DFT results

When As15 Ba7 Cs1 Ge1 Ni9 Ru3 Zn4 in Pmm2 is calculated with r2SCAN meta-GGA, the total magnetic moment per atom is 0.02 μB per atom.

When NaAlSi in P63/mmc is calculated with r2SCAN meta-GGA, the average volume per atom is 23.4 Å^3/atom. In experiments on NaAlSi (P4/nmm), the volume is 21.03 Å³/atom (diffraction).

When O6 Tl1 Y3 in R-3 is calculated with r2SCAN meta-GGA, the calculated E_gap is 2.72 eV.

We ran r2SCAN meta-GGA on As3 Ca1 La2 Pt3 in R-3c and found that its volumetric mass density is 9.36 g/cc, its ΔE vs. competing phases is -7 meV/atom, its cohesive energy (E_coh) is 5.33 eV/atom and its D(E_F) is 0.20 per eV per atom.

When La7 N14 Sr1 Zr6 in R-3 (compare: mixture) is calculated with DFT-LDA, the V_LDA is 14.41 Å^3/atom and the LDA formation energy is -1.773 eV/atom.

We ran r2SCAN+rVV10 on YAl3C3 in P63/mmc and found that its total magnetic moment per atom is 0.00 μB per atom.

We ran the study of adsorption in HSE06+D4 (starting from r2SCAN's structures) on a silver indium tungstate(010) slab in P2/c (slab: large) and found that its energy of adsorption of CO from the D4-corrected HSE06 hybrid functional is -0.57 eV.

We ran r2SCAN meta-GGA on Hf1 N4 Sc2 Ta1 in P4/mmm and found that its incompressibility is 268 GPa.

We ran r2SCAN meta-GGA on a Cd1 Pt2 Ti1(112) slab in I4/mmm and found that its specific surface energy is 1.37 J/m2.

When a C1 Ru2 Si1 W3(211) slab in Fd-3m is calculated with r2SCAN meta-GGA, the specific surface energy is 2.74 J/m2.

We ran HSE06 hybrid DFT on potassium lanthanum fluoride in P-6 and found that its calculated E_gap is 9.29 eV.

We ran r2SCAN meta-GGA on a neutral Sb monovacancy in Hf6 Ru1 Sb2 in P-62m (Sb-rich limit) and found that its defect formation energy is 4.09 eV.